DFT results

Within PBE, Sr2HfRuO6 [P4/mbm] (+2% biaxial strain in the (001) plane) is found to have a DOS within ~0.4 eV of EF of 0.433 states/eV per atom. Within GFN1-xTB (tight binding), Ti₄CN₃ [R3̄m] ((0001)-plane biaxial strain: -1.5%) is found to have an elastic strain energy of 5.424 meV atom⁻¹ and a ⟨σ∥⟩ (tension positive) of -6.698 GPa. Within r2SCAN+rVV10, Mn₂BiCl [P6̄m2] is found to have a magnetization M of 0.00 μB per atom. Zn₃S₂Te [I4̄m2] ((001)-plane biaxial strain: -4.5%) was studied in PW91, where its theoretical band gap equals 0.67 eV. Within PBE, MoWO₆ [P4mm] (-3.6% [110] uniaxial strain) (remark: doubtful: the cells may differ in a second way, such as a distortion that only some of them made, so their differences needn't come from the stated change) is found to have a mean nearest-neighbour distance of 1.797 Å and a maximum first-shell bond length around oxygen of 1.928 Å. Li4GeO4 [P-1] (+2% biaxial strain in the (001) plane) was studied in PBEsol, where its unit-cell edge length a equals 5.237 Å, its b equals 5.265 Å, its c lattice constant equals 7.542 Å, its mass density equals 3.007 g/cm^3, its mean nearest-neighbour distance equals 1.857 Å and its shortest Ge nearest-neighbour distance equals 1.752 Å. Within PBEsol, IrNiCu₄Ga₄ [P4mm] (-1.5% [001] uniaxial strain) is found to have a mean atomic volume of 12.8 A^3/atom. Na₂YV₅O₁₅ [Cmmm] was studied in PBE+U, where its magnetization M equals 0.00 μB per atom. GeSi₃C₄ [P3m1] (-0.75% [0001] uniaxial strain) was studied in PBEsol, where its unit-cell edge length a equals 3.117 Å, its c lattice constant equals 10.12 Å, its mass density equals 3.996 g/cm^3, its mean nearest-neighbour distance equals 1.887 Å, its shortest C nearest-neighbour distance equals 1.866 Å and its maximum first-shell bond length around carbon equals 1.979 Å. CuPt-ordered GaInAs2 [R3m] was studied in PBEsol+D3, where its frequency of the lowest Γ-point optical mode (negative values denote imaginary frequencies) equals 44.32 cm⁻¹. Within rev-vdW-DF2, LiZnSb [P4/nmm] is found to have a mean atomic volume of 21.3 A^3/atom. TiNbP₂ [P6̄m2] (6 GPa) was studied in PBE, where its mean atomic volume equals 18.3 A^3/atom. Within PET-OMat-S (machine-learned potential), WSnC₂ [P3m1] is found to have a formation energy from the elements of 0.78 eV atom⁻¹. Within r2SCAN, a 2D slab of Ga₄TeSeS₂ (under an in-plane biaxial strain of +1%) is found to have an electron band mass of 0.21 m₀. Within r2SCAN, MoO2Br2 [Cc] (remark: doubtful) is found to have a directionally averaged hole effective mass (harmonic mean) of 1.406 m₀. Within PET-OMat-S (machine-learned potential), Zn₂SnGeN₄ [Pc] (+1% [100] uniaxial strain) is found to have a mean atomic volume of 12.9 A^3/atom. CsCr2O6 [Fd-3m] was studied in LDA (remark: doubtful: it includes the strain energy of another functional's geometry), where its formation energy from the elements equals -2.12 eV atom⁻¹. Within LDA, SnOS [P4̄m2] is found to have a theoretical band gap of 0.49 eV. Within EAM (force field), W3Re [Immm] (-0.8% uniaxial strain along [010]) is found to have an elastic strain energy of 1.322 meV atom⁻¹ and a σ (uniaxial, tension positive) of -3.613 GPa. Within PBEsol, Hf₂ZrTiO₈ [Pm] is found to have a shortest Hf nearest-neighbour distance of 2.040 Å and a maximum first-shell bond length around hafnium of 2.295 Å. TaNbN₂ [Cm] ((010)-plane biaxial strain: -1%) was studied in PBEsol, where its DOS within ~0.4 eV of EF equals 0.527 states/eV per atom, its elastic strain energy equals 2.586 meV atom⁻¹ and its ⟨σ∥⟩ (tension positive) equals -2.753 GPa. InGa₃N₃As [P3m1] (+1.2% [0001] uniaxial strain) was studied in GFN1-xTB (tight binding), where its mean atomic volume equals 16.4 A^3/atom. Within PBE0@PBE, fluorite CdF₂ [Fm3̄m] ((111)-plane biaxial strain: -1%) is found to have a theoretical band gap of 5.74 eV. Experimentally, unstrained CdF2 (cubic fluorite, Fm-3m) has a band gap of 8.0 eV. Within r2SCAN, K₂Cr₂Sb₂O₇ [C2/m] is found to have a magnetization M of 0.00 μB per atom. Within CHGNet 0.3.0 (machine-learned potential), PbZrO₃ [I4/mcm] is found to have a mean atomic volume of 14.6 A^3/atom. Experimentally, PbZrO3 (Pbam) has a volume of 14.25 Å³/atom (300 K, diffraction). Within PBEsol, Ge3N4 [P31c] (+3.6% uniaxial strain along [0001]) (remark: doubtful) is found to have a directionally averaged hole effective mass (harmonic mean) of 1.521 m₀. W₃MoO₁₂ [Pmm2] (+3% uniaxial deformation along [010], cell otherwise fixed) was studied in HSE06, where its theoretical band gap equals 1.38 eV. Within PET-OMAD-S (machine-learned potential), RhPtCuAl₃ [Pmmm] is found to have a frequency of the lowest Γ-point optical mode (negative values denote imaginary frequencies) of -65.23 cm⁻¹. BAlAsSb [P3m1] was studied in PBEsol, where its mean atomic volume equals 20.4 A^3/atom. Within GW (G₀W₀@PBE), WMoSe₄ [P6̄m2] ((0001)-plane biaxial strain: +2.25%) is found to have a theoretical band gap of 1.12 eV. Experiment gives Mo0.5W0.5Se2 (monolayer, P63/mmc) an optical gap of 1.57 eV (monolayer, 300 K, photoluminescence). Within LDA, Hf₂SSe₃ [P3m1] (+2.4% [112̄0] uniaxial strain) is found to have a theoretical minimum vertical band gap of 0.943 eV. In experiments on unstrained Hf2SSe3 (alloy, P-3m1), the band gap is 1.35 eV (300 K, optical absorption edge). Within PBEsol, Pb₂SnTiO₆ [Fm3̄m] is found to have a theoretical minimum vertical band gap of 2.575 eV.